| Formula | Space group | Case | Functional | Average volume per atom [Å³/atom] | lab value |
|---|---|---|---|---|---|
| ScRh₂NiB (scandium rhodium nickel boride) | P4/mmm | - | SevenNet-0 (machine-learned potential) | 13.6 | - |
| intermetallic TaNi₄Zn | F4̄3m | - | MACE-MPA-0 (machine-learned potential) | 12.3 | - |
| SnCu₂MgSe₂S₂ | P222 | m/n superlattice, m = 2, n = 2 | r²SCAN | 22.2 | - |
| CsHTe | P2₁/m | - | r²SCAN+D3(BJ)-ATM | 38.8 | - |
| Ru₂SiGe | R3̄m | m/n superlattice, m = 4, n = 4 | r²SCAN | 13.0 | - |
| Cr2CoB2 | Immm | - | MACE-MPA-0 (machine-learned potential) | 8.7 | - |
| HfZrB₄ (hafnium zirconium boride) | P6/mmm | m/n superlattice, m = 2, n = 2 | HSE06 | 10.0 | - |
| BaPtInGe₂ (barium platinum indium germanide) | I4mm | - | r²SCAN | 23.5 | - |
| intermetallic SrInBi₂ | P4/mmm | - | r²SCAN | 31.3 | - |
| PbSnSb₂O₄ICl | Cm | m/n superlattice, m = 2, n = 2 | HSE06 | 21.1 | - |
| SrPtSn2Ge | I4mm | - | HSE06 | 24.1 | - |
| Sr2FeCuO4 | Amm2 | 1 + 1 superlattice | GGA-PBEsol | 14.1 | - |
| intermetallic Sr₂La₂CoRh | Amm2 | m/n superlattice, m = 1, n = 1 | r²SCAN+rVV10 | 31.5 | - |
| Zn₄AuCuPt₂La₂ | P2₁/m | m/n superlattice, m = 2, n = 2 | r²SCAN | 19.4 | - |
| intermetallic WV₂Re₂Al | Imm2 | m/n superlattice, m = 1, n = 1 | HSE06 | 14.6 | - |
| Ir₂NbTiSiGe | P3m1 | m/n superlattice, m = 1, n = 1 | MS-PBEl | 14.8 | - |
| Ti4CdAu | Pmmn | 2 + 2 superlattice | HSE06 | 17.5 | - |
| Ni₂TiSiGe | P4/mmm | m/n superlattice, m = 2, n = 2 | r²SCAN | 13.3 | - |
| intermetallic ScTi₂Co | P2₁/m | - | r²SCAN | 17.1 | - |
| intermetallic TiRhCu₄ | F4̄3m | - | SOGGA | 12.2 | - |
| LaAgO₃ (lanthanum silver oxide) | Ama2 | - | r²SCAN | 15.0 | - |
| intermetallic MgHf₂In | P4/mmm | - | HISS | 21.4 | - |
| rutile (TiO₂) | - | - | SevenNet-0+D3(BJ) (machine-learned potential) | 10.5 | volume = 10.41 Å³/atom (diffraction) |
| SnPt₄Sr₂GeSi₂ | P2₁/m | m/n superlattice, m = 2, n = 2 | GGA-PBEsol | 19.5 | - |
| TaSeS | R3m | m/n superlattice, m = 1, n = 1 | r²SCAN+D3(BJ) | 20.7 | - |
| Cd₂C₃ (cadmium carbide) | C2/m | - | LAK | 15.8 | - |
| MnFe3 | P4/mmm | - | GGA-PBEsol | 10.9 | - |
| HfMn4Zn | F-43m | - | SevenNet-l3i5 (machine-learned potential) | 13.0 | - |
| intermetallic TiCoCu | Cmcm | - | r²SCAN | 12.4 | - |
| BiLaLiNaSe₄ | Pm | m/n superlattice, m = 2, n = 2 | r²SCAN | 26.4 | - |
| intermetallic W₃Sn | Pm3̄n | - | GGA-PBEsol | 16.5 | - |
| B4 MgSe | - | - | HSE06 | 26.3 | - |